Computed values

Within hybrid DFT (HSE06), Ac₂O₅Ra₂ (Cmce) is found to have a computed bandgap of 4.48 eV. Ag₈F₂₈NbSc₃Zn₄ (P1) was studied in hybrid DFT (HSE06), where its computed bandgap equals 2.03 eV. Within hybrid DFT (HSE06), In3GaSb4 (P-43m) is found to have a computed bandgap of 0.40 eV. Na6Zn4O6(O2) (P-1) was studied in hybrid DFT (HSE06), where its computed bandgap equals 3.36 eV. Within hybrid DFT (HSE06), In₃N₂Sc₇ (I4/mmm) is found to have a computed bandgap of 0.00 eV. Within HSE06+D3, CuPt-ordered InGaP2 (R3m) is found to have a computed bandgap of 1.68 eV. In experiments on it, the band gap is 1.85 eV (CuPt-ordered, 298 K, ordered alloy, smallest gap observed). La₄O₁₂Ti₃ (R3̄) was studied in hybrid DFT (HSE06), where its computed bandgap equals 4.58 eV. Experiment gives it an optical gap of 3.9 eV (at an unstated temperature, from a diffuse-reflectance Tauc plot, on a powder). Within hybrid DFT (HSE06), elpasolite Cl₆Cs₂GdNa is found to have a computed bandgap of 6.33 eV. Within r2SCANh, O₂₄Pb₈SnTi₃Zr₄ (I4mm) is found to have a computed bandgap of 3.43 eV. Within r2SCAN+rVV10, YBiS3 (P21/m) is found to have a computed bandgap of 1.92 eV. AlCdSbTe (R3m) (start: r²SCAN) was studied in GW (G0W0 from r2SCAN), where its computed bandgap equals 2.26 eV. Ca₂O₇V₂ (C2/m) was studied in hybrid DFT (HSE06), where its computed bandgap equals 4.78 eV. In the lab, Ca2O7V2 (P-1) shows a band gap of 2.67 eV (powder, UV-visible absorption edge). S₂Sc₂Te (Immm) was studied in hybrid DFT (HSE06), where its computed bandgap equals 1.55 eV. Within DFT (r2SCAN), TlCa2Pb2Te5 (I4/mmm) is found to have a computed bandgap of 0.00 eV. MnAl2Si (P63/mmc) was studied in r2SCAN+rVV10, where its computed bandgap equals 0.00 eV. Ag₆MgZn₆ (R3̄) was studied in DFT (r2SCAN), where its computed bandgap equals 0.00 eV.